NbVB8 [C2/m] by r2SCAN -> volume 8.5 Å³ per atom
Sr3InO [Pm-3m], -2% biaxial strain in the (001) plane by BEEF-vdW -> volume 28.7 Å³ per atom
FePt2Zn [P4/mmm] by SOGGA -> volume 13.6 Å³ per atom
BaLiSi [P63/mmc] by HSE06 -> volume 29.1 Å³ per atom
tetragonal BaWO4, at 6 GPa by WC -> volume 15.3 Å³ per atom
GeSbSe3 [R-3], +1% uniaxial strain along [1-100] by BEEF-vdW -> volume 30.3 Å³ per atom
Ti6Ru2CoNiCu2 [I4mm] by HSE06 -> volume 13.9 Å³ per atom
Pb2CdSeTe2 [Imm2] by r2SCAN -> volume 30.8 Å³ per atom
RbCN [Pmmn] by HSE06 -> volume 26.9 Å³ per atom
TaPtAl [F-43m] by HSE06 -> volume 18.2 Å³ per atom
LiAg2Ge [Fm-3m] by PET-OMAD-S (machine-learned potential) -> volume 15.6 Å³ per atom; vs observed: volume 15.82 Å³/atom (diffraction)
VRuF6 [R-3] by PET-OMat-S (machine-learned potential) -> volume 13.5 Å³ per atom
AlNbO4 [F-43m] by SCAN -> volume 23.8 Å³ per atom
HfP2 [P6/mmm] by LDA -> volume 15.4 Å³ per atom
Li4Sr3SnSiN6 [Cm] by PBEsol -> volume 13.2 Å³ per atom
ordered Si0.5Ge0.5 [R-3m], -1.5% biaxial strain in the (0001) plane by PBEsol -> volume 20.8 Å³ per atom
In2Ga2PSbAsN [Pm] by B3LYP+SOC -> volume 23.8 Å³ per atom
BaSrNb2O6 [Fm-3m] by TM -> volume 13.5 Å³ per atom
Rb2I2Br3Cl [R3m] by r2SCAN -> volume 37.2 Å³ per atom
AuAg2 [C2/m] by r2SCAN -> volume 17.3 Å³ per atom
BaCaSr2Au8 [C2/m] by r2SCAN -> volume 25.4 Å³ per atom
RbHS [Cmcm] by r2SCAN -> volume 26.0 Å³ per atom
LuCoIrGe2 [I-4m2] by vdW-DF2 -> volume 18.0 Å³ per atom
SrAg2O2 [I41/amd] by LDA+U -> volume 15.6 Å³ per atom